In2SbAs [P4/mmm], 1 + 1 superlattice
functional: PBEsol
density of states within about 0.4 eV of the Fermi energy: 0.550 states/eV per atom

Co2 Fe1 Ru1 Sc8 [P21212], 2 + 2 superlattice
functional: r2SCAN
density of states within about 0.4 eV of the Fermi energy: 0.969 states/eV per atom

Ir1 P1 Si1 [Pmn21]
functional: PBEsol
elastic-constant Debye temperature T_D: 492.0 K

HfZrNi4Si4 [Cmme], 2 + 2 superlattice
functional: r2SCAN
atomic volume: 13.4 A^3/atom

Pt1 Si2 [Fm-3m]
functional: LDA
density of states within about 0.4 eV of the Fermi energy: 0.303 states/eV per atom

rhombohedral perovskite BiAlO3
functional: r2SCAN
calculated energy gap: 3.38 eV

WPt2Co [Cmcm]
functional: SevenNet-l3i5 (machine-learned potential)
atomic volume: 14.4 A^3/atom

ordered Pb2CdSe1.5S1.5 [Pmmm], 1 + 1 superlattice
functional: PET-OMAD-S (machine-learned potential)
incompressibility: 58 GPa

Ca1 S1 Se1 Y1 [P4mm], 2 + 2 superlattice
functional: HSE06
atomic volume: 23.1 A^3/atom

C3 N6 Sc2 [C2/m]
functional: r2SCAN
harmonic mean of the directional hole effective masses: 1.216 m_e
median optical transition energy E_med: 5.907 eV

Ca1 Mg2 Se3 [P-3m1]
functional: HSE06
E_form: -1.65 eV per atom

MgYAu2Zn2 [P-3m1]
functional: MS-PBEl
density of states within about 0.4 eV of the Fermi energy: 0.439 states/eV per atom

ordered Mg0.25Cd0.25Zn0.25Hg0.25Se [Pmm2], 1 + 1 superlattice
functional: HSE06
mean Hg–neighbor distance (4 nearest neighbors): 2.663 Å

Ag1 Au8 Pd1 Sr2 [P-6m2], 2 + 2 superlattice
functional: r2SCAN
ρ: 12.95 g cm⁻³
average nearest-neighbour interatomic distance: 2.875 Å

Ta2S [P4/nmm]
functional: LDA
remark: doubtful: it includes the strain energy of another functional's geometry
E_form: -0.75 eV per atom

Ca1 P1 Zn1 [C2/m]
functional: PBEsol
remark: doubtful
electron band mass: 0.43 m_e

ordered V2Al0.5In0.5C [P-6m2], 1 + 1 superlattice
functional: PET-MAD-S 1.6 (machine-learned potential)
atomic volume: 12.6 A^3/atom

Ag1 Ca2 O3 [C2/m]
functional: PBEsol
density of states within about 0.4 eV of the Fermi energy: 0.193 states/eV per atom

Hf3 Pd1 Pt1 Zr3 [R3], 1 + 1 superlattice
functional: HSE12s
calculated energy gap: 0.00 eV

Cu2 Hg1 S2 Sb1 Se2 [Cm], 2 + 2 superlattice
functional: r2SCAN
R(589 nm): 35.17 %
RI at 589 nm: 3.269
imaginary part of the refractive index at 589 nm: 1.395
RI at 193 nm: 1.898
imaginary part of the refractive index at 193 nm: 1.782

Cs1 Rh1 S2 [R-3m]
functional: WC
electron band mass: 0.38 m_e

ScGaGeTe [P2/m], 1 + 1 superlattice
functional: r2SCAN
density of states within about 0.4 eV of the Fermi energy: 0.382 states/eV per atom

Ba1 Ga1 Pd2 [R-3m]
functional: SevenNet-0 (machine-learned potential)
atomic volume: 24.2 A^3/atom

Ga1 Ir3 Y2 [R-3m]
functional: PBEsol
atomic volume: 17.5 A^3/atom

Co1 Ti1 [Pm-3m]
functional: PBEsol
E_form: -0.41 eV per atom
experimental value: formation enthalpy -82.6 kJ/mol, or -0.428 eV/atom (298 K, direct synthesis calorimetry)

Ag2 Al1 Co4 Sn1 [P4/mmm], 1 + 1 superlattice
functional: MS0
net magnetic moment μ: 0.72 μB/atom

ordered Mg0.5Cd0.5S0.25Se0.75 [Cm]
functional: GLLB-SC
electron band mass: 0.18 m_e

TiWMoCo [Imm2]
functional: MACE-MPA-0 (machine-learned potential)
atomic volume: 14.8 A^3/atom

Ca4CdSnPb [R3m], 1 + 1 superlattice
functional: MACE-MPA-0 (machine-learned potential)
elastic-constant Debye temperature T_D: 221.2 K

Co1 Ir2 Ta1 [Ama2]
functional: PBEsol
E_form: -0.52 eV per atom

ordered NaCuBr0.5Cl0.5I [P3m1], 1 + 1 superlattice
functional: PBEsol
E_form: -0.93 eV per atom

ordered ZrIn0.5Al0.25Ga0.25 [Cmmm], 2 + 2 superlattice
functional: PBEsol+SOC
remark: doubtful: the k-mesh, or the interpolation on it, may be too coarse
density of states within about 0.4 eV of the Fermi energy: 0.694 states/eV per atom